DFT results

AuCs4Cu3Se2Te14 (P1) | r2SCAN | ε_elec from r2SCAN 10.60
CaC2 (calcium acetylide) (P2) | r2SCAN | ε_elec from r2SCAN 6.30
CdGaTe2I (Cm) | r2SCAN | ε_elec from r2SCAN 6.91
GeS2 (P6222) | r2SCAN | ε_elec from r2SCAN 5.17
AlB2O6Sc (C2/c) | r2SCAN | ε_elec from r2SCAN 3.54
SrO2 (strontium peroxide) (P1) | r2SCAN | ε_elec from r2SCAN 3.46
AlPO4 (P6422) | r2SCAN | ε_elec from r2SCAN 2.20; vs experiment: AlPO4 (P3221): electronic permittivity = 2.35 (along c, optical value quoted from Weber's handbook)
PdS2O7 (palladium(II) disulfate) (Cmcm) | r2SCAN | ε_elec from r2SCAN 2.99
BeO (beryllia) (Pnma) | r2SCAN | ε_elec from r2SCAN 2.76; vs experiment: BeO (P63mc): electronic permittivity = 2.9 (from n squared)
orthorhombic BaCu2S2 | r2SCAN | ε_elec from r2SCAN 8.00
LiO6PaU (P3_112) | r2SCAN | ε_elec from r2SCAN 6.11
Ag2Cl4HgZn (I-42m) | r2SCAN | ε_elec from r2SCAN 3.65
Ca2SnS4 (I-4) | r2SCAN | ε_elec from r2SCAN 3.89
BiGaO3 (Pcca) | r2SCAN | ε_elec from r2SCAN 4.77
o'-P2O5 (Pnma) | r2SCAN | ε_elec from r2SCAN 2.58
BaZrSe3 (Pnma) | r2SCAN | ε_elec from r2SCAN 10.07
HgCdSe2 (Pna21) | r2SCAN | ε_elec from r2SCAN 9.29
Ga2O3 (gallium(III) oxide) (Fddd) | r2SCAN | ε_elec from r2SCAN 3.81; vs experiment: Ga2O3 (β, C2/m): electronic permittivity = 3.57
TlPbI3 (thallium lead iodide) (Cmcm) | r2SCAN | ε_elec from r2SCAN 6.15
Cs8AuTl3In5Ga3 (R-3) | r2SCAN | ε_elec from r2SCAN 9.39
AlAs3Ca3 (Pnma) | r2SCAN | ε_elec from r2SCAN 8.44
F20In3N2O2Sc3 (P1) | r2SCAN | ε_elec from r2SCAN 2.32
LiNaPdSe2 (Cmc2_1) | r2SCAN | ε_elec from r2SCAN 8.39
LiO6SbW (P312) | r2SCAN | ε_elec from r2SCAN 4.18